Computed values

## ordered CdMnS$_{0.5}$Se$_{1.5}$ in #1
LDA+U results
maximum spin magnetic moment on a single atom: 4.293 μB

## CSe$_2$ in #136
r²SCAN+rVV10 results
remark: doubtful
orientationally averaged effective hole mass (harmonic average): 1.026 mₑ

## ordered KCaAs$_{0.25}$P$_{0.75}$ in #25
PET-OMat-S (machine-learned potential) results
atomic volume: 32 Å^3/atom

## C$_6$H$_{11}$Cl$_3$O$_2$ in #14
LDA results
atomic volume: 9 Å^3/atom
expt.: volume 11.18 Å³/atom (203 K, diffraction)